Compound  Space group  Case  Method  Remark  Result  lab value
Fe3WB4  Pc  -  r2SCAN  -  net magnetic moment μ 0.8 Bohr magnetons per atom  -
orthorhombic BeMg₃C₄N₈  I222  -  r2SCAN  -  effective mass of electrons 0.63 mₑ  -
tetragonal BiMgBaF  P4/nmm  (1 0 0) slab, 9.3 Å film  r2SCAN  -  calculated band gap 1.1 eV  bulk BiMgBaF (LaOAgS-type (1111) tetragonal, P4/nmm): band gap = 0.9 eV (powder, diffuse reflectance)
Mg3Y4Ir  P4/mmm  Lu substituting for Y (14-fold site), 1 in 16  PBEsol  -  energy of substitution 0.1 eV  -
tetragonal ZnCoHfSc  P4mm  -  PBEsol+DMFT  -  long-time d-shell moment in the paramagnet (maximum over sites) 0.417 μ_B; instantaneous d-shell moment (maximum over sites) 1.474 μ_B; mass enhancement m*/m 1.350  -
stannite-type ZnCu₂GeS₄  -  Cr_Ge, 1 in 5  r2SCAN  -  cell spin magnetic moment 2 μ_B; highest spin moment of any atom 2.357 μ_B  -
RuZr₃O  -  (110) slab, about 9 Å thick (on the ordered crystal's own axes)  TASK  -  density of electronic states g(E) within roughly 0.2 eV on either side of the Fermi level 0.636 states/eV per atom  -
orthorhombic SnAg₃  -  (1 0 0) slab, 4.8 Å film  r2SCAN  doubtful  work function φ 4.4 eV  -
rhombohedral TaLaBa₂O₆  R-3  Pb_La, 1 in 4  PBEsol  -  calculated maximum bandgap in the neighbourhood of the Fermi energy 1.756 eV; calculated E_gap (HOMO-LUMO) 0.000 eV  -
Ti6SnSb2  P-62m  -  HISS  -  density of electronic states g(E) within roughly 0.2 eV on either side of the Fermi level 0.325 states/eV per atom  -
cubic Ga₃BN₄  P-43m  -  MACE-MPA-0+D3(BJ) (machine-learned potential)  -  enthalpy of mixing ΔH_mix from the F-43m end members GaN and BN 175.2 meV/atom  -
orthorhombic InMoO₄  Cmmm  (0 1 0) slab, 10.2 Å film  r2SCAN  -  highest spin moment of any atom 0.676 μ_B  -
monoclinic Cu₄BaP₂  C2/m  As_P, 1 in 10  r²SCAN+SOC  -  density of electronic states g(E) within roughly 0.4 eV on either side of the Fermi level 0.343 states/eV per atom  -
rhombohedral GeSi₃C  R-3m  C_Ge[0], 40-atom cell  r²SCAN+SOC  -  density of electronic states g(E) within roughly 0.4 eV on either side of the Fermi level 0.088 states/eV per atom  -
cubic ordered Mg₀.₇₅Cd₀.₂₅IrRhAl  P-43m  -  TASK  doubtful  density of electronic states g(E) within roughly 0.4 eV on either side of the Fermi level 0.296 states/eV per atom  -
tetragonal Co₂NbMg  P4/mmm  (1 1 0) slab, 6.4 Å film  PBEsol  -  work function φ 4.4 eV  -